Relaxed structures from a DFT study of interstitial Mn in AlSb (F-43m)

They can include metastable forms and reference structures, such as a clean host or a free molecule. Learned potentials proposed many of the starting structures, and made any amorphous part.

A periodic cell (Al64MnSb64, charge +1, atomic moments summing to 3.8 μB), relaxed in r2SCAN+rVV10 with forces of up to 0.16 eV/Å left:
129
Lattice="-12.3163 0 12.3163 0 12.3163 12.3163 -12.3163 12.3163 0" pbc="T T T"
Al -3.084 0.021 3.074
Al -6.142 3.071 3.071
Al -9.24 6.157 3.083
Al -12.317 9.235 3.088
Al -6.183 9.252 3.089
Al -9.23 12.308 3.096
Sb -4.582 4.622 4.623
Sb -7.703 7.694 4.622
Sb -10.788 10.785 4.625
Sb -13.856 13.904 4.631
Mn -1.487 4.681 4.775
Al -6.151 6.17 6.166
Al -15.392 9.241 6.157
Al -9.239 9.242 6.16
Al -3.108 9.244 6.166
Al -12.305 12.333 6.173
Al -6.154 12.315 6.166
Al -9.22 15.373 6.175
Al -12.299 18.484 6.19
Al -15.457 15.345 6.259
Sb -7.694 4.618 7.685
Sb -10.779 7.697 7.684
Sb -4.626 7.705 7.708
Sb -13.852 10.785 7.692
Sb -7.692 10.773 7.697
Sb -16.986 13.807 7.739
Sb -10.765 13.854 7.713
Sb -13.878 16.919 7.763
Al -9.237 6.162 9.224
Al -12.307 9.238 9.23
Al -0.03 9.236 9.243
Al -9.225 12.306 9.248
Al -6.154 15.388 9.235
Al -9.246 18.455 9.244
Al -6.179 3.09 9.256
Al -3.112 6.176 9.266
Al -6.164 9.242 9.252
Al -15.382 12.303 9.255
Al -12.298 15.367 9.267
Sb -10.779 4.617 10.761
Sb -13.859 7.698 10.762
Sb -7.701 7.689 10.777
Sb -16.944 10.774 10.776
Sb -10.775 10.772 10.782
Sb -4.609 10.778 10.78
Sb -20.03 13.852 10.78
Sb -13.86 13.853 10.798
Sb -7.694 13.861 10.782
Sb -16.942 16.929 10.794
Sb -10.781 16.933 10.801
Sb -13.863 20.012 10.799
Al -9.236 3.093 12.312
Al -12.302 6.172 12.301
Al -15.383 9.247 12.304
Al -9.222 9.243 12.314
Al -18.48 12.319 12.317
Al -12.306 12.314 12.326
Al -6.159 12.311 12.309
Al -0.019 12.306 12.301
Al -15.399 15.394 12.336
Al -9.232 15.388 12.332
Al -3.088 15.385 12.302
Al -18.473 18.48 12.326
Al -12.325 18.47 12.337
Al -6.179 18.459 12.291
Al -9.253 21.549 12.317
Al -15.4 21.56 12.337
Sb -16.986 7.733 13.813
Sb -10.767 7.702 13.846
Sb -20.028 10.78 13.847
Sb -23.075 13.822 13.83
Sb -4.62 13.856 13.845
Sb -13.858 4.627 13.856
Sb -13.851 10.775 13.86
Sb -7.688 10.782 13.862
Sb -16.941 13.848 13.862
Sb -10.777 13.857 13.87
Sb -20.003 16.93 13.858
Sb -13.861 16.932 13.874
Sb -7.69 16.938 13.869
Sb -16.936 20.017 13.871
Sb -10.781 20.014 13.866
Sb -13.852 23.103 13.876
Al -15.441 6.228 15.328
Al -24.567 15.377 15.35
Al -9.22 6.174 15.373
Al -12.298 9.237 15.378
Al -15.395 12.314 15.394
Al -9.229 12.319 15.395
Al -18.467 15.395 15.402
Al -12.318 15.393 15.405
Al -15.397 18.476 15.406
Al -18.466 21.564 15.401
Sb -13.874 7.718 16.921
Sb -16.943 10.782 16.928
Sb -10.774 10.777 16.928
Sb -13.86 13.849 16.932
Sb -20.003 13.852 16.936
Sb -7.687 13.866 16.933
Sb -23.053 16.932 16.928
Sb -16.939 16.94 16.94
Sb -10.772 16.933 16.934
Sb -20.012 20.021 16.935
Sb -13.858 20.02 16.938
Sb -16.921 23.11 16.938
Al -9.245 9.233 18.464
Al -12.32 12.312 18.464
Al -6.185 12.292 18.465
Al -15.393 15.397 18.463
Al -9.237 15.395 18.469
Al -18.477 18.475 18.471
Al -12.315 18.474 18.463
Sb -13.863 10.778 20.003
Sb -16.929 13.865 20.005
Sb -10.777 13.85 19.998
Sb -20.01 16.939 20.019
Sb -13.856 16.938 19.997
Sb -23.094 20.022 20.032
Sb -16.941 20.022 20.001
Sb -20.033 23.08 20.019
Al -15.402 12.318 21.545
Al -12.313 15.397 21.529
Al -15.395 18.48 21.53
Al -18.479 21.546 21.55
Al -9.251 12.315 21.551
Sb -13.85 13.864 23.074
Sb -16.927 16.943 23.078
Sb -20.033 20.015 23.084
Sb -23.106 23.085 23.085

A periodic cell (Al27MnSb27, charge +1, atomic moments summing to 3.7 μB), relaxed in r2SCAN+rVV10 with forces of up to 0.13 eV/Å left:
55
Lattice="9.2372 0 -9.2372 0 9.2372 -9.2372 9.2372 9.2372 0" pbc="T T T"
Sb 10.775 10.766 -16.964
Sb 13.791 13.886 -16.958
Sb 16.927 16.927 -16.956
Al 18.447 15.388 -15.411
Al 15.215 12.412 -15.274
Al 12.287 15.339 -15.323
Sb 10.815 7.667 -13.922
Sb 7.686 10.764 -13.889
Sb 13.819 16.949 -13.87
Sb 13.771 10.743 -13.81
Sb 10.71 13.814 -13.834
Sb 16.912 13.866 -13.845
Al 9.244 9.177 -12.427
Al 15.259 15.312 -12.357
Al 12.231 12.281 -12.278
Sb 10.828 4.57 -10.85
Sb 7.712 7.579 -10.936
Sb 13.879 7.684 -10.831
Sb 4.657 10.769 -10.794
Sb 16.936 10.765 -10.801
Sb 7.675 13.869 -10.797
Sb 10.771 16.936 -10.795
Sb 10.669 10.699 -10.721
Sb 13.79 13.803 -10.75
Al 9.276 6.069 -9.329
Al 12.373 9.209 -9.269
Al 3.09 12.281 -9.262
Al 15.406 12.295 -9.257
Al 3.075 6.186 -9.239
Al 15.38 6.159 -9.244
Al 6.216 9.284 -9.23
Al 9.199 12.386 -9.2
Mn 8.84 9.011 -8.989
Sb 7.708 4.619 -7.742
Sb 10.828 7.639 -7.741
Sb 4.667 7.718 -7.742
Sb 13.863 10.769 -7.714
Sb 10.792 13.877 -7.692
Sb 7.602 10.981 -7.57
Al 9.222 3.055 -6.201
Al 6.18 6.163 -6.2
Al 3.091 9.223 -6.219
Al 15.389 9.213 -6.181
Al 9.224 9.308 -6.203
Al 12.332 12.318 -6.18
Sb 4.653 4.616 -4.665
Sb 7.717 7.722 -4.683
Sb 10.795 10.784 -4.647
Al 3.072 0.011 -3.074
Al 6.166 3.076 -3.107
Al 3.109 6.141 -3.131
Al 9.212 6.182 -3.091
Al 6.18 9.233 -3.117
Al 9.226 12.293 -3.112
Al 9.231 9.227 -0.019

A periodic cell (Al27MnSb27, charge -1, atomic moments summing to 3.6 μB), relaxed in r2SCAN+rVV10 with forces of up to 0.23 eV/Å left:
55
Lattice="9.2372 0 -9.2372 0 9.2372 -9.2372 9.2372 9.2372 0" pbc="T T T"
Al 12.351 12.334 -18.437
Al 15.425 15.413 -18.424
Sb 10.784 10.873 -16.911
Sb 13.894 13.861 -16.902
Sb 16.929 16.965 -16.876
Al 9.259 12.347 -15.352
Al 12.361 15.404 -15.358
Al 9.239 6.179 -15.337
Al 6.19 9.257 -15.339
Sb 13.812 10.691 -13.909
Sb 7.732 10.804 -13.802
Sb 16.954 13.803 -13.838
Sb 10.815 13.869 -13.818
Sb 13.913 16.939 -13.822
Sb 10.753 7.703 -13.742
Al 6.234 6.142 -12.313
Al 12.334 6.169 -12.264
Al 3.166 9.257 -12.296
Al 12.354 12.275 -12.334
Al 6.202 12.353 -12.273
Al 9.304 15.421 -12.271
Al 9.244 9.255 -12.236
Sb 17.002 10.727 -10.76
Sb 13.975 13.772 -10.829
Sb 10.895 16.946 -10.768
Sb 10.81 4.614 -10.744
Sb 7.725 7.694 -10.732
Sb 13.891 7.709 -10.743
Sb 4.674 10.808 -10.736
Sb 10.815 10.806 -10.734
Sb 7.747 13.897 -10.732
Al 3.252 6.099 -9.308
Al 6.246 3.04 -9.218
Al 9.28 6.159 -9.2
Al 0.063 9.22 -9.172
Al 6.215 9.247 -9.212
Al 12.359 9.257 -9.202
Al 9.298 12.362 -9.187
Mn 1.603 7.689 -7.851
Sb 7.726 4.626 -7.669
Sb 4.688 7.702 -7.71
Sb 10.82 7.712 -7.664
Sb 7.75 10.803 -7.67
Sb 13.905 10.8 -7.663
Sb 10.845 13.956 -7.682
Al 2.97 9.136 -6.212
Al 3.123 3.12 -6.143
Al 6.197 6.174 -6.143
Al 9.284 9.258 -6.123
Al 6.152 12.275 -6.129
Sb 4.655 4.655 -4.579
Sb 7.748 7.704 -4.589
Sb 10.842 10.798 -4.594
Al 6.171 9.243 -3.081
Al 0.043 3.065 -3.047

A periodic cell (Al27MnSb27, atomic moments summing to 3 μB), relaxed in r2SCAN+rVV10:
55
Lattice="9.2372 0 -9.2372 0 9.2372 -9.2372 9.2372 9.2372 0" pbc="T T T"
Sb 10.75 10.781 -16.968
Sb 13.867 13.858 -17.001
Sb 16.935 16.961 -16.975
Al 15.372 12.351 -15.386
Sb 10.782 7.701 -13.912
Sb 7.692 10.776 -13.906
Sb 13.849 10.783 -13.884
Sb 10.795 13.829 -13.929
Sb 16.936 13.884 -13.882
Sb 13.871 16.925 -13.918
Al 9.242 9.241 -12.371
Al 12.323 12.315 -12.348
Al 15.396 15.406 -12.341
Sb 10.753 4.639 -10.825
Sb 7.697 7.714 -10.821
Sb 13.835 7.731 -10.833
Sb 4.463 10.78 -10.821
Sb 10.778 10.785 -10.835
Sb 16.928 10.79 -10.82
Sb 13.849 13.87 -10.815
Sb 7.684 13.988 -10.837
Sb 10.765 16.927 -10.826
Mn 6.855 11.605 -9.989
Al 12.252 3.107 -9.258
Al 9.212 6.16 -9.287
Al 15.374 6.226 -9.277
Al 6.158 9.238 -9.272
Al 12.31 9.261 -9.29
Al 9.233 12.312 -9.307
Al 15.384 12.323 -9.279
Al 12.311 15.405 -9.274
Sb 10.785 7.689 -7.77
Sb 10.753 13.86 -7.758
Sb 7.681 4.628 -7.74
Sb 4.614 7.712 -7.737
Sb 13.841 10.793 -7.739
Sb 7.712 10.805 -7.598
Al 9.208 3.074 -6.207
Al 6.143 6.158 -6.196
Al 12.323 6.154 -6.221
Al 9.271 9.186 -6.189
Al 3.078 9.256 -6.202
Al 15.391 9.255 -6.211
Al 12.297 12.333 -6.204
Al 9.231 15.404 -6.21
Sb 4.611 4.615 -4.65
Sb 7.693 7.689 -4.661
Sb 10.769 10.777 -4.669
Al 9.282 6.153 -3.177
Al 12.29 9.188 -3.171
Al 6.147 3.054 -3.127
Al 3.074 6.163 -3.122
Al 6.166 9.245 -3.125
Al 9.232 12.316 -3.126
Al 9.233 9.244 -0.057

A periodic cell (Al27MnSb27, charge +2, atomic moments summing to 4.5 μB), relaxed in r2SCAN+rVV10 with forces of up to 0.14 eV/Å left:
55
Lattice="9.2372 0 -9.2372 0 9.2372 -9.2372 9.2372 9.2372 0" pbc="T T T"
Sb 10.772 10.725 -16.942
Sb 13.857 13.81 -16.921
Sb 16.946 16.899 -16.932
Al 9.229 12.244 -15.421
Al 15.419 18.444 -15.418
Sb 10.78 13.81 -13.859
Mn 13.788 13.797 -13.859
Sb 13.855 16.9 -13.856
Sb 10.788 7.653 -13.846
Sb 7.69 10.746 -13.848
Sb 13.858 10.74 -13.849
Sb 16.947 13.819 -13.844
Al 9.234 9.194 -12.352
Al 6.232 6.192 -12.251
Al 6.156 12.289 -12.317
Al 9.236 15.374 -12.287
Al 12.299 18.449 -12.293
Al 12.244 12.196 -12.231
Sb 10.792 4.585 -10.778
Sb 13.862 7.649 -10.775
Sb 4.628 10.748 -10.78
Sb 16.952 10.727 -10.769
Sb 7.696 13.813 -10.775
Sb 13.861 13.811 -10.78
Sb 10.78 16.901 -10.772
Sb 7.741 7.705 -10.723
Sb 10.731 10.687 -10.731
Al 9.232 6.072 -9.24
Al 6.121 9.201 -9.228
Al 12.356 9.195 -9.236
Al 15.424 12.246 -9.231
Al 3.06 12.25 -9.239
Al 9.237 12.304 -9.229
Al 6.186 15.373 -9.233
Al 12.299 15.373 -9.229
Al 9.242 18.423 -9.236
Sb 10.719 7.705 -7.753
Sb 7.69 4.579 -7.689
Sb 4.623 7.65 -7.687
Sb 7.733 10.697 -7.727
Sb 13.853 10.746 -7.691
Sb 10.786 13.812 -7.692
Al 12.242 6.206 -6.237
Al 3.06 9.189 -6.177
Al 6.244 12.218 -6.205
Al 12.329 12.289 -6.152
Al 9.255 15.375 -6.175
Al 6.156 6.114 -6.148
Al 9.239 9.201 -6.117
Sb 4.623 4.585 -4.615
Sb 7.698 7.648 -4.617
Sb 10.789 10.749 -4.624
Al 3.093 6.116 -3.079
Al 6.188 9.185 -3.05
Al 9.257 12.252 -3.051

A periodic cell (Al27MnSb27, charge +2, atomic moments summing to 4.5 μB), relaxed in r2SCAN+rVV10 with forces of up to 0.19 eV/Å left:
55
Lattice="9.2372 0 -9.2372 0 9.2372 -9.2372 9.2372 9.2372 0" pbc="T T T"
Al 12.249 12.204 -18.396
Sb 13.876 13.824 -16.964
Sb 10.724 10.704 -16.91
Sb 16.986 16.953 -16.91
Sb 10.714 7.722 -13.936
Sb 7.728 10.709 -13.916
Sb 13.858 10.752 -13.872
Sb 10.798 13.824 -13.876
Sb 16.927 13.825 -13.872
Sb 13.862 16.898 -13.871
Al 12.251 6.241 -12.43
Al 6.236 12.216 -12.391
Al 9.261 15.376 -12.355
Al 9.237 9.217 -12.299
Al 12.332 12.294 -12.331
Al 15.395 15.363 -12.329
Sb 10.787 4.583 -10.813
Sb 7.7 7.662 -10.796
Sb 13.869 7.673 -10.794
Sb 4.621 10.734 -10.784
Sb 10.797 10.753 -10.8
Sb 16.929 10.754 -10.795
Sb 7.719 13.82 -10.795
Sb 13.865 13.829 -10.798
Sb 10.795 16.898 -10.797
Al 15.397 12.299 -9.26
Al 12.343 15.367 -9.264
Al 9.245 6.147 -9.24
Al 6.202 9.198 -9.221
Al 12.307 9.216 -9.238
Al 9.266 12.267 -9.236
Al 6.256 15.436 -9.2
Sb 7.701 4.596 -7.724
Sb 4.631 7.668 -7.716
Sb 10.786 7.67 -7.717
Sb 7.726 10.745 -7.708
Sb 13.863 10.759 -7.723
Sb 10.799 13.837 -7.729
Al 9.232 3.086 -6.169
Al 12.309 6.144 -6.179
Al 6.199 6.156 -6.177
Al 3.114 9.211 -6.181
Al 9.254 9.199 -6.178
Al 15.361 9.207 -6.179
Al 6.186 12.255 -6.175
Al 12.3 12.266 -6.191
Al 9.234 15.318 -6.186
Sb 4.62 4.586 -4.642
Sb 7.721 7.675 -4.634
Sb 10.78 10.743 -4.649
Al 6.184 9.213 -3.123
Al 12.297 9.196 -3.128
Al 9.227 12.254 -3.129
Mn 4.527 4.525 -1.601
Al 9.241 9.203 -0.062

A periodic cell (Al27MnSb27, charge +1, atomic moments summing to 3.8 μB), relaxed in r2SCAN+rVV10:
55
Lattice="9.2372 0 -9.2372 0 9.2372 -9.2372 9.2372 9.2372 0" pbc="T T T"
Sb 13.86 13.762 -16.952
Sb 10.764 10.753 -16.944
Sb 16.887 16.929 -16.941
Al 12.318 15.353 -15.419
Al 6.203 9.303 -15.332
Sb 10.766 7.683 -13.87
Sb 13.846 10.754 -13.863
Sb 16.93 13.839 -13.863
Sb 10.774 13.858 -13.88
Sb 13.861 16.95 -13.854
Sb 7.737 10.827 -13.827
Al 12.294 6.139 -12.315
Al 9.229 9.204 -12.326
Al 15.39 9.233 -12.312
Al 12.331 12.327 -12.349
Al 15.399 15.368 -12.326
Sb 10.762 4.596 -10.792
Sb 7.686 7.682 -10.786
Sb 13.84 7.69 -10.753
Sb 4.61 10.755 -10.788
Sb 10.731 10.824 -10.835
Sb 16.923 10.773 -10.787
Sb 7.718 13.837 -10.821
Sb 13.843 13.853 -10.781
Sb 10.761 16.932 -10.778
Al 9.232 6.133 -9.26
Al 18.448 9.236 -9.25
Al 12.23 9.298 -9.297
Al 15.391 12.306 -9.255
Al 6.171 15.291 -9.268
Al 6.148 9.219 -9.243
Al 9.22 12.317 -9.225
Al 12.306 15.393 -9.246
Sb 7.681 4.617 -7.713
Mn 13.832 7.625 -7.69
Sb 4.607 7.688 -7.708
Sb 10.755 7.714 -7.718
Sb 7.692 10.757 -7.709
Sb 13.843 10.754 -7.708
Sb 10.765 13.859 -7.71
Al 9.245 3.091 -6.199
Al 6.146 6.153 -6.171
Al 3.071 9.219 -6.169
Al 9.226 9.242 -6.151
Al 12.296 12.313 -6.164
Al 9.214 15.377 -6.163
Al 6.177 12.275 -6.142
Sb 4.603 4.621 -4.632
Sb 7.677 7.694 -4.629
Sb 10.767 10.777 -4.631
Al 6.121 3.081 -3.083
Al 9.242 6.177 -3.107
Al 12.287 9.242 -3.087
Al 9.225 12.3 -3.091
Al 3.045 3.04 -0.034

A periodic cell (Al27MnSb27, charge +2, net moment 5 μB), relaxed in HSE06 with forces of up to 0.11 eV/Å left:
55
Lattice="9.2372 0 -9.2372 0 9.2372 -9.2372 9.2372 9.2372 0" pbc="T T T"
Sb 13.794 13.805 -16.969
Sb 16.945 16.973 -16.954
Sb 10.761 10.771 -16.883
Mn 15.363 15.403 -15.374
Sb 10.767 7.716 -13.824
Sb 7.699 10.793 -13.824
Sb 13.832 10.771 -13.831
Sb 10.763 13.849 -13.831
Sb 16.96 13.816 -13.797
Sb 13.803 16.985 -13.803
Al 9.231 9.253 -12.292
Al 12.302 12.314 -12.3
Al 6.148 6.17 -12.238
Sb 10.759 4.655 -10.764
Sb 7.702 7.719 -10.752
Sb 13.821 7.713 -10.773
Sb 4.637 10.774 -10.761
Sb 10.763 10.792 -10.763
Sb 16.879 10.771 -10.765
Sb 7.69 13.846 -10.766
Sb 13.831 13.853 -10.762
Sb 10.755 16.904 -10.761
Al 6.142 3.097 -9.216
Al 3.075 6.159 -9.212
Al 9.207 6.156 -9.207
Al 6.141 9.22 -9.203
Al 12.292 9.249 -9.235
Al 9.222 12.312 -9.225
Sb 7.68 4.619 -7.681
Sb 4.607 7.688 -7.678
Sb 10.756 7.716 -7.701
Sb 7.691 10.771 -7.69
Sb 13.821 10.794 -7.705
Sb 10.76 13.851 -7.696
Al 6.14 0.084 -6.144
Al 3.069 3.095 -6.147
Al 9.214 3.097 -6.143
Al 6.141 6.148 -6.146
Al 0.042 6.165 -6.139
Al 12.246 6.163 -6.149
Al 3.082 9.219 -6.143
Al 9.204 9.216 -6.142
Al 6.143 12.26 -6.142
Sb 4.601 4.62 -4.611
Sb 7.676 7.683 -4.612
Sb 10.754 10.776 -4.642
Al 6.138 3.096 -3.077
Al 3.076 6.154 -3.082
Al 9.209 6.154 -3.079
Al 6.144 9.215 -3.084
Al 2.988 0.073 -2.994
Al 0.053 3.005 -2.99
Al 2.983 3 -0.062
Al 0.045 0.067 -0.049
Al 6.135 6.159 -0.05

A periodic cell (Al27MnSb27, net moment 3 μB), relaxed in HSE06:
55
Lattice="9.2372 0 -9.2372 0 9.2372 -9.2372 9.2372 9.2372 0" pbc="T T T"
Sb 10.766 10.805 -16.925
Sb 13.883 13.872 -16.943
Sb 16.933 16.962 -16.93
Al 12.306 9.275 -15.383
Al 12.341 15.4 -15.345
Sb 10.774 7.709 -13.859
Sb 16.947 13.867 -13.879
Sb 7.69 10.794 -13.844
Sb 13.846 10.862 -13.848
Sb 10.743 13.87 -13.809
Mn 13.849 13.919 -13.845
Sb 13.847 17.04 -13.843
Al 9.227 3.09 -12.314
Al 12.312 6.173 -12.311
Al 9.203 9.212 -12.327
Al 15.383 9.277 -12.306
Al 9.219 15.41 -12.277
Al 15.347 15.397 -12.346
Al 12.215 12.278 -12.221
Sb 10.774 4.63 -10.773
Sb 7.669 7.667 -10.786
Sb 13.86 7.709 -10.774
Sb 4.607 10.792 -10.762
Sb 16.926 10.806 -10.767
Sb 7.691 13.863 -10.761
Sb 10.759 16.962 -10.759
Sb 10.723 10.711 -10.724
Sb 13.809 13.869 -10.746
Al 6.125 9.209 -9.252
Al 9.227 0.025 -9.227
Al 6.14 3.09 -9.23
Al 12.313 3.091 -9.224
Al 9.225 6.153 -9.226
Al 12.328 9.213 -9.203
Al 9.226 12.32 -9.226
Al 6.177 15.41 -9.233
Al 12.276 15.408 -9.22
Sb 7.678 4.628 -7.679
Sb 4.592 7.709 -7.679
Sb 10.785 7.668 -7.671
Sb 7.729 10.708 -7.731
Sb 13.845 10.795 -7.69
Sb 10.762 13.861 -7.691
Al 6.162 0.03 -6.162
Al 6.239 12.277 -6.236
Al 9.234 15.407 -6.175
Al 3.067 3.091 -6.148
Al 9.229 3.089 -6.141
Al 6.143 6.173 -6.143
Al 9.25 9.209 -6.128
Sb 4.609 4.628 -4.608
Sb 7.678 7.71 -4.593
Sb 10.762 10.792 -4.611
Al 3.052 0.03 -3.055
Al 6.149 3.091 -3.065

A periodic cell (Al27MnSb27, charge -1, net moment 4 μB), relaxed in HSE06 with forces of up to 0.14 eV/Å left:
55
Lattice="9.2372 0 -9.2372 0 9.2372 -9.2372 9.2372 9.2372 0" pbc="T T T"
Al 9.219 9.255 -18.436
Al 15.418 15.429 -18.41
Sb 10.766 10.802 -16.873
Sb 16.948 16.954 -16.88
Sb 13.965 13.957 -16.805
Al 6.171 9.25 -15.367
Al 12.307 9.247 -15.374
Al 12.358 15.426 -15.355
Al 9.235 6.168 -15.339
Al 15.45 12.375 -15.323
Sb 13.86 10.807 -13.852
Sb 10.801 7.702 -13.816
Sb 7.721 10.791 -13.828
Sb 17.017 13.84 -13.754
Sb 10.78 13.884 -13.849
Sb 13.899 16.944 -13.831
Al 12.326 6.146 -12.289
Al 6.197 6.164 -12.296
Al 9.254 9.241 -12.286
Al 15.364 9.255 -12.287
Al 12.313 12.335 -12.305
Sb 13.864 7.689 -10.751
Sb 4.674 10.771 -10.806
Sb 7.679 13.88 -10.755
Sb 13.849 13.888 -10.767
Sb 10.762 16.946 -10.769
Sb 10.884 4.648 -10.661
Sb 7.729 7.696 -10.738
Sb 10.783 10.797 -10.749
Sb 16.875 10.795 -10.731
Al 9.253 6.138 -9.215
Al 3.063 6.172 -9.231
Al 6.168 9.239 -9.238
Al 12.311 9.225 -9.22
Al 9.223 12.333 -9.22
Al 15.347 12.326 -9.215
Mn 3.299 12.348 -9.056
Sb 7.678 4.627 -7.683
Sb 4.609 7.718 -7.693
Sb 10.78 7.686 -7.67
Sb 7.678 10.8 -7.677
Sb 13.848 10.774 -7.684
Sb 10.759 13.887 -7.685
Al 9.239 9.249 -6.17
Al 12.314 12.326 -6.186
Al 9.226 3.097 -6.133
Al 6.153 6.183 -6.144
Sb 10.798 10.79 -4.662
Sb 4.615 4.624 -4.622
Sb 7.692 7.73 -4.599
Al 6.173 3.091 -3.085
Al 9.225 6.159 -3.066
Al 12.33 9.234 -3.096
Al 0.083 3.043 -2.98
Al 1.767 1.781 -1.292

A periodic cell (Al27MnSb27, charge -2, net moment 3 μB), relaxed in HSE06 with forces of up to 0.20 eV/Å left:
55
Lattice="9.2372 0 -9.2372 0 9.2372 -9.2372 9.2372 9.2372 0" pbc="T T T"
Sb 13.992 13.764 -17.051
Sb 10.832 10.753 -16.964
Sb 16.986 16.883 -16.986
Al 15.459 18.444 -15.459
Al 9.259 12.27 -15.438
Al 12.481 15.239 -15.443
Al 14.433 13.226 -14.452
Sb 17.049 13.714 -14.034
Sb 10.797 7.661 -13.891
Sb 7.738 10.731 -13.877
Sb 13.879 10.662 -13.871
Sb 13.877 17.058 -13.872
Sb 10.642 13.873 -13.843
Mn 13.038 14.667 -13.038
Al 15.452 15.209 -12.508
Al 12.403 12.278 -12.401
Al 9.263 9.175 -12.303
Al 6.191 12.281 -12.331
Sb 7.652 7.604 -10.869
Sb 10.798 4.58 -10.804
Sb 13.884 7.664 -10.802
Sb 4.688 10.732 -10.764
Sb 16.97 10.748 -10.833
Sb 10.811 10.769 -10.815
Sb 7.747 13.801 -10.782
Sb 10.824 16.912 -10.817
Sb 13.857 13.865 -10.645
Al 9.276 6.181 -9.284
Al 12.301 9.181 -9.266
Al 3.14 12.297 -9.277
Al 15.444 12.263 -9.258
Al 6.2 15.346 -9.304
Al 9.279 18.452 -9.275
Al 3.094 6.168 -9.177
Al 6.343 9.26 -9.218
Al 9.214 12.165 -9.209
Sb 7.739 4.604 -7.74
Sb 10.853 7.618 -7.664
Sb 4.69 7.724 -7.738
Sb 13.879 10.73 -7.738
Sb 10.792 13.8 -7.748
Sb 7.58 10.919 -7.569
Al 9.222 9.262 -6.329
Al 6.191 6.146 -6.188
Al 3.12 9.188 -6.178
Al 12.338 12.28 -6.19
Al 9.298 15.336 -6.205
Sb 4.658 4.582 -4.655
Sb 7.739 7.721 -4.683
Sb 10.779 10.729 -4.681
Al 3.106 0.056 -3.096
Al 3.106 6.118 -3.111
Al 9.174 6.173 -3.079
Al 6.18 9.184 -3.117
Al 9.278 12.291 -3.147

A periodic cell (Al27MnSb27, charge -3, net moment 2 μB), relaxed in HSE06:
55
Lattice="9.2372 0 -9.2372 0 9.2372 -9.2372 9.2372 9.2372 0" pbc="T T T"
Sb 13.984 13.771 -17.053
Sb 10.829 10.767 -16.974
Sb 16.983 16.904 -16.982
Al 15.466 18.432 -15.458
Al 9.249 12.262 -15.45
Al 12.469 15.234 -15.443
Al 14.438 13.222 -14.456
Sb 17.049 13.725 -14.021
Sb 10.797 7.663 -13.899
Sb 7.728 10.739 -13.882
Sb 13.879 10.658 -13.87
Sb 10.638 13.865 -13.851
Sb 13.877 17.058 -13.878
Mn 13.032 14.681 -13.028
Al 15.453 15.208 -12.496
Al 12.408 12.283 -12.404
Al 9.258 9.184 -12.313
Al 6.19 12.268 -12.329
Sb 7.661 7.614 -10.873
Sb 10.803 4.589 -10.808
Sb 13.892 7.665 -10.799
Sb 4.67 10.73 -10.778
Sb 10.813 10.765 -10.816
Sb 16.973 10.766 -10.827
Sb 7.744 13.807 -10.788
Sb 10.829 16.902 -10.825
Sb 13.862 13.855 -10.638
Al 9.274 6.177 -9.282
Al 12.312 9.189 -9.259
Al 3.136 12.294 -9.282
Al 6.212 15.349 -9.295
Al 9.276 18.442 -9.279
Al 3.096 6.163 -9.187
Al 6.328 9.254 -9.23
Al 9.219 12.171 -9.215
Al 15.457 12.256 -9.244
Sb 7.735 4.618 -7.733
Sb 10.855 7.628 -7.671
Sb 4.68 7.721 -7.731
Sb 13.888 10.733 -7.725
Sb 10.798 13.806 -7.748
Sb 7.59 10.902 -7.583
Al 9.232 9.259 -6.316
Al 6.189 6.145 -6.182
Al 3.111 9.196 -6.19
Al 12.333 12.266 -6.187
Al 9.29 15.34 -6.214
Sb 4.652 4.579 -4.65
Sb 7.733 7.723 -4.673
Sb 10.789 10.728 -4.662
Al 3.103 0.013 -3.096
Al 3.107 6.12 -3.111
Al 9.179 6.168 -3.084
Al 6.191 9.191 -3.106
Al 9.28 12.289 -3.142

A periodic cell (Al27MnSb27, net moment 5 μB), relaxed in HSE06 with forces of up to 0.14 eV/Å left:
55
Lattice="9.2372 0 -9.2372 0 9.2372 -9.2372 9.2372 9.2372 0" pbc="T T T"
Al 12.31 12.329 -18.452
Sb 10.77 10.789 -16.924
Sb 13.858 13.863 -16.896
Sb 16.929 16.948 -16.925
Al 12.309 9.256 -15.38
Al 9.238 12.327 -15.382
Sb 16.986 13.858 -13.87
Sb 13.828 17.004 -13.86
Sb 10.772 7.714 -13.845
Sb 7.689 10.798 -13.847
Sb 13.846 10.822 -13.841
Sb 10.793 13.862 -13.833
Mn 13.876 13.872 -13.817
Al 9.241 3.078 -12.302
Al 12.308 6.171 -12.305
Al 9.198 9.221 -12.319
Al 15.386 9.251 -12.306
Al 15.352 15.369 -12.34
Al 12.257 12.267 -12.218
Sb 10.773 4.63 -10.763
Sb 7.654 7.674 -10.802
Sb 13.847 7.713 -10.764
Sb 4.607 10.797 -10.761
Sb 16.925 10.792 -10.767
Sb 7.686 13.875 -10.767
Sb 10.764 16.952 -10.76
Sb 10.705 10.733 -10.728
Sb 13.816 13.859 -10.709
Al 6.138 9.222 -9.255
Al 9.225 0.013 -9.226
Al 6.151 3.081 -9.216
Al 3.051 6.176 -9.206
Al 9.206 6.156 -9.248
Al 15.389 6.17 -9.224
Al 12.314 9.247 -9.221
Al 9.226 12.332 -9.227
Sb 7.691 4.63 -7.681
Sb 4.607 7.718 -7.683
Sb 10.73 7.729 -7.722
Sb 7.726 10.736 -7.744
Sb 13.846 10.789 -7.686
Sb 10.767 13.865 -7.686
Al 6.157 0.024 -6.16
Al 0.01 6.174 -6.164
Al 12.27 6.231 -6.183
Al 6.235 12.27 -6.191
Al 3.072 3.092 -6.146
Al 6.149 6.173 -6.148
Al 9.233 9.248 -6.139
Sb 4.61 4.636 -4.609
Sb 7.691 7.712 -4.606
Sb 10.771 10.79 -4.608
Al 3.056 0.025 -3.058
Al 6.147 3.094 -3.068
Al 9.231 6.17 -3.063
